DFT results

formula & space group & case & measured & functional & remark & result \\
\hline
ZrIrGa$_2$ & Cmcm & - & - & GGA-PBEsol & - & cell volume per atom 16.3 Å3/atom \\
TiMoB$_4$ & P6/mmm & point defect Va$_{\mathrm{B}}^{×}$, pure-element reservoirs, 24-atom supercell & - & GGA-PBEsol & - & formation energy E$_f$ 0.77 eV \\
Sb$_2$OS$_2$ & Cmc2$_1$ & (100) slab, 3.9 Å slab & - & rVV10 & doubtful: the cells may differ in a second way, such as a distortion that only some of them made, so their differences needn't come from the stated change & E$_{vac}$ − E$_{VBM}$ 5.56 eV \\
YFeI & C2/m & - & - & PBEsol+DMFT & - & maximum long-time d-shell magnetic moment in the paramagnetic phase 0.728 μB; largest instantaneous d-shell moment m$_{inst}$ 1.907 μB; mass enhancement m*/m 1.950 \\
K2CuO2 & I4/mmm & (100) surface, 7.7 Å film & - & GGA-PBEsol & - & density of states N(E) averaged over approximately E$_F$ ± 0.2 eV 0.851 states/eV per atom; electron spin polarization in an energy window around E$_F$ -98.86 %; highest spin magnetic moment among all atomic sites 0.499 μB \\
Co2HfSi2 & I4/mmm & Y substituting for Hf, 1 in 5 & - & HSE06 & - & density of states N(E) averaged over approximately E$_F$ ± 0.4 eV 0.281 states/eV per atom \\
Mg$_2$Cu$_3$Zn & P6$_3$/mmc & point defect Li$_{\mathrm{Zn}}$, site fraction 1/6 & - & HSE06 & - & density of states N(E) averaged over approximately E$_F$ ± 0.4 eV 0.299 states/eV per atom \\
YbNiGa & Pnma & (001) slab, 11.0 Å slab & - & r²SCAN & - & electron work function 2.68 eV \\
Cd5S3Te2 & R3m & I substituting for S (site 2 of 3), 1 in 12 & - & LDA & - & theoretical E$_{LUMO}$ − E$_{HOMO}$ 0.000 eV \\
Ni & Fm-3m & (111) surface, 18.0 Å film & - & GGA-PBEsol & - & mean nearest-neighbor separation 2.438 Å; z$_{max}$ − z$_{min}$ of the slab's atomic positions 15.94 Å; shortest interatomic distance d$_{min}$ 2.426 Å \\
SrPdTe & P6$_3$/mmc & - & - & HSE06 & - & theoretical largest gap near E$_F$ 0.524 eV; theoretical E$_{LUMO}$ − E$_{HOMO}$ 0.524 eV \\
BeCu$_2$Cl$_4$ & I$\bar{4}$2m & - & - & M06-SX & - & electron effective mass 0.36 m₀ \\
NaSr4B3N6 & Im-3m & - & - & HSE06 & - & theoretical largest gap near E$_F$ 3.108 eV; theoretical E$_{LUMO}$ − E$_{HOMO}$ 3.108 eV \\
VZn$_2$Ga & P4/mmm & point defect Zn$_{\mathrm{Ga}}^{×}$, supercell of 32 atoms & - & LDA & - & density of states N(E) averaged over approximately E$_F$ ± 0.4 eV 0.411 states/eV per atom \\
In$_6$TeS$_2$Se$_3$ & Cm & - & - & PET-OMAD-S+D3(BJ) (machine-learned potential) & - & isotropic shear modulus μ (Hill approximation) 15.40 GPa; Hill-averaged Young's modulus 40.04 GPa; polycrystalline Poisson's ratio ν (Hill average) 0.300 \\
GeS$_2$ & Fdd2 & (100) slab, 9.2 Å slab & - & HSE06 & - & CBM depth below vacuum 3.66 eV \\
Hf$_2$ZrCrN$_4$ & Pmmm & - & - & LDA & - & magnetic moment per atom 0.29 μ_B/atom \\
orthorhombic CuGeO$_3$ & - & point defect Na$_{\mathrm{Ge}}$, site fraction 1/6 & undoped CuGeO3 (Pmma): optical gap = 3.5 eV (roughly, at an unstated temperature, from the absorption edge) & HSE06+D3(BJ) & not the ground state & theoretical largest gap near E$_F$ 0.936 eV; theoretical E$_{LUMO}$ − E$_{HOMO}$ 0.585 eV; M$_{tot}$ per cell 5 μB; highest spin magnetic moment among all atomic sites 0.842 μB \\
Nb$_2$Mn$_3$Pt & R$\bar{3}$m & point defect Mn$_{\mathrm{Nb}}^{×}$, supercell of 24 atoms & - & r²SCAN & - & density of states N(E) averaged over approximately E$_F$ ± 0.4 eV 0.980 states/eV per atom; electron spin polarization in an energy window around E$_F$ -1.84 %; M$_{tot}$ per cell 26.78 μB; highest spin magnetic moment among all atomic sites 3.893 μB \\
CuGaOS & P2$_1$/c & (001) slab, 8.8 Å slab & - & r²SCAN & - & surface formation energy 0.73 J/m^2 \\
Sc2NbZn & P4/mmm & neutral Sc-on-Zn antisite, 32-atom cell, from the pure elements & - & r²SCAN & - & formation energy E$_f$ 1.99 eV \\
WMoS$_2$Se$_2$ & P$\bar{6}$m2 & point defect O$_{\mathrm{i}}^{×}$, supercell of 36 atoms & WMoS2Se2 (alloy, P63/mmc): optical gap = 1.74 eV (nanostructure, UV-Vis absorbance) & HSE06+D3 & doubtful: the cells may differ in a second way, such as a distortion that only some of them made, so their differences needn't come from the stated change & theoretical largest gap near E$_F$ 0.620 eV; theoretical E$_{LUMO}$ − E$_{HOMO}$ 0.620 eV \\
LaSc$_5$Zn$_4$ & P4/mmm & (101) slab, 13.1 Å slab & - & GGA-PBEsol & - & electron work function 3.58 eV \\
Pt$_2$Au & P$\bar{3}$m1 & (0001) slab, 20.9 Å slab & - & SG4 & - & density of states N(E) averaged over approximately E$_F$ ± 0.2 eV 1.177 states/eV per atom \\